DFT results

1. SrAu2O4 (I41/a): PBEsol unit cell dimension a 6.177 Å, unit-cell edge length c 10.15 Å, crystal density 9.357 g/cm^3, nearest-neighbor distance averaged over all atoms 2.085 Å, average distance between Sr and its 8 nearest neighbours 2.605 Å [experimental value: a = 6.183, c = 10.17 Å (powder X-ray diffraction)]
2. rocksalt HfN (Fm-3m): LDA unit cell dimension a 4.466 Å [experimental value: a = 4.525 Å (rock-salt)]
3. zincblende AlP (F-43m): r2SCAN unit cell dimension a 5.472 Å, crystal density 2.349 g/cm^3, nearest-neighbor distance averaged over all atoms 2.370 Å, minimum atomic pair distance r_min 2.370 Å [experimental value: a = 5.463 Å (298 K), density 2.4 g/cm³ (cubic, 300 K)]
4. Li2PdAl (F-43m), Ge substituting for Al, 1 in 8: PBE unit cell dimension a 6.097 Å, mean dopant–neighbour distance over the 8 closest atoms 2.607 Å, volume change per atom -0.232 %
5. InGaS2 (P-6m2), Cd_In, Cd doping level: 12.5%: PBE+D3(BJ) unit cell dimension a 3.747 Å, unit-cell edge length c 15.45 Å, mean dopant–neighbour distance over the 4 closest atoms 2.574 Å, volume change per atom -1.109 %
6. LaAu2, (110) film, about 8 Å thick: PBEsol unit cell dimension a 5.964 Å, lattice parameter b 5.964 Å, nearest-neighbor distance averaged over all atoms 2.845 Å, separation of the outermost nuclei along the surface normal 6.769 Å
7. nitratine (NaNO3) (R-3c): PBEsol unit cell dimension a 5.118 Å, unit-cell edge length c 16.55 Å [experimental value: a = 5.06, c = 16.81 Å (nitratine, calcite type)]
8. CoPtGeSi (Pmc21): PBEsol unit cell dimension a 3.434 Å, lattice parameter b 6.044 Å, unit-cell edge length c 5.324 Å, crystal density 10.66 g/cm^3, nearest-neighbor distance averaged over all atoms 2.315 Å, minimum atomic pair distance r_min 2.287 Å
9. Ba2PdO3 (Immm): PBE unit cell dimension a 3.884 Å, lattice parameter b 4.151 Å, unit-cell edge length c 13.44 Å, crystal density 6.577 g/cm^3, nearest-neighbor distance averaged over all atoms 2.281 Å, minimum atomic pair distance r_min 2.076 Å [experimental value: a = 3.836, b = 4.08, c = 13.335 Å (powder X-ray diffraction, on the paper's own axes)]
10. Cu3In2AlO6 (C2/m): PBE unit cell dimension a 11.71 Å, lattice parameter b 3.185 Å, unit-cell edge length c 9.515 Å
11. LiAlH4 (P-43m), Co substituting for Al, 1 in 8: PBEsol unit cell dimension a 4.006 Å, mean dopant–neighbour distance over the 4 closest atoms 1.541 Å, volume change per atom -1.563 %
12. ScAlO3 (R32): PBEsol unit cell dimension a 5.069 Å, unit-cell edge length c 13.59 Å, crystal density 3.953 g/cm^3, nearest-neighbor distance averaged over all atoms 1.959 Å, average distance between Sc and its 6 nearest neighbours 2.102 Å [experimental value: ScAlO3 (perovskite, Pnma): density 4.28 g/cm³]
13. GaVC2 (P63mc), Hg_Ga, Hg doping level: 25%: PBEsol (remark: doubtful) unit cell dimension a 3.340 Å, unit-cell edge length c 10.24 Å, mean dopant–neighbour distance over the 4 closest atoms 2.262 Å, volume change per atom 2.934 %
14. Pb2O3 (P21/c): PBE unit cell dimension a 7.697 Å, lattice parameter b 5.764 Å, unit-cell edge length c 7.963 Å, crystal density 9.425 g/cm^3, nearest-neighbor distance averaged over all atoms 2.217 Å, lattice angle β of the conventional cell 112.7 degrees [experimental value: density 10.05 g/cm³ (298 K)]
15. bcc Fe (Im-3m), Ni_Fe, Ni doping level: 6.25%: PBE unit cell dimension a 2.846 Å, mean dopant–neighbour distance over the 8 closest atoms 2.471 Å, volume change per atom 1.589 %
16. rock-salt ScAs (Fm-3m): r2SCAN unit cell dimension a 5.473 Å, crystal density 4.856 g/cm^3, nearest-neighbor distance averaged over all atoms 2.737 Å, average distance between Sc and its 6 nearest neighbours 2.737 Å [experimental value: a = 5.46 Å (NaCl type)]
17. NaCoOTe (R3m): PBEsol unit cell dimension a 3.270 Å, unit-cell edge length c 20.25 Å, crystal density 5.990 g/cm^3, nearest-neighbor distance averaged over all atoms 2.272 Å, minimum atomic pair distance r_min 2.074 Å
18. Si3C, (11-20)-oriented film, slab thickness of about 8 Å: PBEsol unit cell dimension a 5.731 Å, lattice parameter b 6.292 Å, nearest-neighbor distance averaged over all atoms 1.996 Å, separation of the outermost nuclei along the surface normal 8.005 Å
19. TiMo2Si6 (C222): PBEsol unit cell dimension a 4.665 Å, lattice parameter b 8.034 Å, unit-cell edge length c 6.459 Å, crystal density 5.601 g/cm^3, nearest-neighbor distance averaged over all atoms 2.517 Å, minimum atomic pair distance r_min 2.501 Å
20. MgCdSSe (R3m): PBEsol unit cell dimension a 4.157 Å, unit-cell edge length c 20.25 Å, crystal density 4.072 g/cm^3, nearest-neighbor distance averaged over all atoms 2.493 Å, minimum atomic pair distance r_min 2.442 Å
21. AuBr (Fddd), S_Br, +2% biaxial strain in the (110) plane, 1/16 doping: PBE unit cell dimension a 9.254 Å, lattice parameter b 10.14 Å, unit-cell edge length c 10.93 Å, mean dopant–neighbour distance over the 2 closest atoms 2.240 Å, volume change per atom -1.113 %
22. InAlPAs (R3m), Ge_In, 1/7 substitution: LDA unit cell dimension a 4.018 Å, unit-cell edge length c 20.00 Å, mean dopant–neighbour distance over the 4 closest atoms 2.428 Å, volume change per atom -1.174 %
23. Pb3S2Se (P-3m1), Sb_Pb (next to 3 S and 3 Se), Sb doping level: 16.7%: PBEsol unit cell dimension a 4.264 Å, unit-cell edge length c 9.952 Å, mean dopant–neighbour distance over the 6 closest atoms 2.861 Å, volume change per atom -1.710 %
24. A-type Y2O3 (P-3m1), La_Y, 1/18 substitution: PBE unit cell dimension a 3.687 Å, unit-cell edge length c 5.917 Å, mean dopant–neighbour distance over the 7 closest atoms 2.487 Å, volume change per atom 1.209 %
25. NbCrP (Pnma): PBE (remark: doubtful: the cell's symmetry or starting geometry may have kept it from a lower structure) unit cell dimension a 6.267 Å, lattice parameter b 3.536 Å, unit-cell edge length c 7.381 Å [experimental value: a = 6.228, b = 3.526, c = 7.378 Å (orthorhombic TiNiSi-type, single crystal, 300 K, Pnma setting, single-crystal x-ray diffraction, on the paper's own axes)]
26. Ga8Se5S3 (P3m1): r2SCAN+D3(BJ) unit cell dimension a 3.689 Å, unit-cell edge length c 31.81 Å
27. AuCuSn2 (P3m1), Li_Au (site 2 of 3), Li doping level: 16.7%: PBE unit cell dimension a 4.295 Å, unit-cell edge length c 16.00 Å, mean dopant–neighbour distance over the 8 closest atoms 2.819 Å, volume change per atom -0.911 %
28. C (Fd-3m), N_C, N doping level: 1.85%: PBEsol unit cell dimension a 3.558 Å, mean dopant–neighbour distance over the 4 closest atoms 1.589 Å, volume change per atom 0.316 %
29. AlSb (F-43m): PBE unit cell dimension a 6.225 Å, crystal density 4.096 g/cm^3, nearest-neighbor distance averaged over all atoms 2.695 Å, average distance between Al and its 4 nearest neighbours 2.695 Å [experimental value: a = 6.14 Å (zincblende, 298 K), density 4.26 g/cm³ (cubic, 298 K)]
30. BaSrTi2O6 (Pm), P_O (site 4 of 4), 1/18 substitution: PBEsol unit cell dimension a 3.902 Å, lattice parameter b 8.110 Å, unit-cell edge length c 4.128 Å, mean dopant–neighbour distance over the 2 closest atoms 2.315 Å, volume change per atom 6.501 %
31. FeNiB (Fmmm): PBEsol unit cell dimension a 4.150 Å, lattice parameter b 6.974 Å, unit-cell edge length c 7.157 Å, crystal density 8.040 g/cm^3, nearest-neighbor distance averaged over all atoms 2.112 Å, minimum atomic pair distance r_min 2.075 Å
32. PbTiO3 (Cmm2), N substituting for O (2-fold site), under +1% of biaxial strain in the (110) plane, 1 in 18: PBE unit cell dimension a 5.406 Å, lattice parameter b 5.481 Å, unit-cell edge length c 4.802 Å, mean dopant–neighbour distance over the 2 closest atoms 2.039 Å, volume change per atom -0.156 %